DFT results

According to r2SCAN+D3(BJ)-ATM, the (110) surface of Ba2CdTeO6 (Fm-3m) (8.8 Å film) has a theoretical minimum direct band gap of 1.423 eV. As measured, bulk Ba2CdTeO6 (I4/m) has a band gap of 3.3 eV (powder, diffuse reflectance).

At the r2SCAN+D3(BJ) level, the cristobalite-type germania(001) surface (P4₁2₁2) (10.8 Å thick film) shows a theoretical minimum direct band gap of 2.760 eV. Measurements on bulk GeO2 (rutile, P42/mnm) find a band gap of 4.68 eV.

According to rev-vdW-DF2, the Ca1 P1 Pt1(110) surface (Pmc2₁) (7.7 Å thick film) (remark: doubtful: the gap is so narrow that the bands may be crossed or inverted) has a theoretical minimum direct band gap of 0.127 eV.

According to DFT-HSE06, the Cd1 Cl6 Ir1 Rb1(112̄0) surface (P312) (6.5 Å thick film) has a theoretical minimum direct band gap of 2.420 eV.

According to HSE03, Mg1 Sn4 Te5 (R3̄m) has a theoretical minimum direct band gap of 0.328 eV.

According to DFT-PBEsol, Ca2 Mo1 N3 (P1̄) has a theoretical minimum direct band gap of 0.945 eV.

At the DFT-r2SCAN level, the Fe1 S1 Se1(001) surface (P2₁3) (13.8 Å thick film) shows a theoretical minimum direct band gap of 0.869 eV.

At the DFT-HSE06 level, the Hf1 Mg2 O4(100) surface (C2/m) (21.1 Å thick film) shows a theoretical minimum direct band gap of 5.594 eV.

According to DFT (LDA), a film with its surfaces parallel to the (100) planes of B2 Ba2 Cd1 O6 (around 8 Å in thickness) has a theoretical minimum direct band gap of 2.534 eV.

According to EV93, the ordered Hg₀.₂₅Zn₀.₇₅S₀.₂₅Se₀.₇₅(010) surface (Cm) (10.0 Å thick film) has a theoretical minimum direct band gap of 1.704 eV.

At the N12-SX level, Cd1 Fr1 P1 (P4/nmm) shows a theoretical minimum direct band gap of 0.858 eV.

At the DFT-HSE06 level, Cu2 Se2 Sr1 (P3̄m1) shows a theoretical minimum direct band gap of 1.659 eV and a direction-averaged hole mass mh (harmonic mean) of 0.318 mₑ.

At the TM level, the Cd1 O3 Sn1 Zn1(010) surface (P2₁/m) (4.4 Å thick film) (remark: doubtful) shows a theoretical minimum direct band gap of 1.730 eV.

According to r2SCAN+D3(BJ), the C1 Si6 Sn3(010) surface (Imm2) (3.9 Å thick film) has a theoretical minimum direct band gap of 0.171 eV.

At the DFT (LDA) level, In1 O3 Sb1 (R3m) shows a theoretical minimum direct band gap of 3.325 eV.

At the vdW-DF3-opt1 level, the S3 Sb1 Y1(010) surface (P2₁/m) (10.1 Å thick film) shows a theoretical minimum direct band gap of 1.496 eV.

At the DFT-HSE06 level, La1 O6 Sc2 Y1 (Pmn2₁) shows a theoretical minimum direct band gap of 6.118 eV.

At the HISS level, the In2 Mg1 Po4(101) surface (I4̄2m) (11.4 Å thick film) shows a theoretical minimum direct band gap of 1.361 eV.

According to HISS, the ordered GaP₀.₂As₀.₄Sb₀.₄(010) surface (Cm) (6.1 Å thick film) has a theoretical minimum direct band gap of 1.114 eV.

At the HSE06+D3 level, a sheet of Sb2S2Te (R-3m) (2 layers) shows a theoretical minimum direct band gap of 1.512 eV.

According to TASK, H1 Hf1 I1 Te1 (R3m) has a theoretical minimum direct band gap of 2.608 eV.

According to DFT-HSE06, La2 Ni2 O5 (P4₂/m) has a theoretical minimum direct band gap of 3.352 eV.

At the HISS+SOC level, the Ba2 Se3(110) surface (I4₁md) (6.4 Å thick film) shows a theoretical minimum direct band gap of 2.305 eV.

At the DFT-PBEsol level, the Au1 K1 Te2(100) surface (P4/mbm) (4.0 Å thick film) shows a theoretical minimum direct band gap of 1.103 eV.

According to DFT-HSE06, stannite Cu2HgGeTe4 (I-42m) has a theoretical minimum direct band gap of 0.367 eV.

At the DFT-r2SCAN level, Cs2ThH2S4 (P-1) shows a theoretical minimum direct band gap of 3.185 eV.

According to r2SCAN+SOC, the Mg2 N3 Ta1(110) surface (C2/c) (9.9 Å thick film) has a theoretical minimum direct band gap of 2.419 eV.

At the HISS level, the (100) surface of CsRb2MgBr5 (Immm) (10.5 Å film) shows a theoretical minimum direct band gap of 4.968 eV.

According to r2SCAN+rVV10, a 2D sheet of S3 Se5 Sn3 Ti1 (Pm) (2L) has a theoretical minimum direct band gap of 0.551 eV.

According to DFT (LDA), the Bi2 S2 Se1(010) surface (Immm) (13.8 Å thick film) has a theoretical minimum direct band gap of 0.831 eV.

At the DFT-r2SCAN level, ordered Ba₀.₅Ca₁.₅Ge (Pmc2₁) shows a theoretical minimum direct band gap of 0.526 eV.

At the DFT-r2SCAN level, ordered In₀.₆Al₀.₄As₀.₂Sb₀.₈ (C2) shows a theoretical minimum direct band gap of 0.741 eV.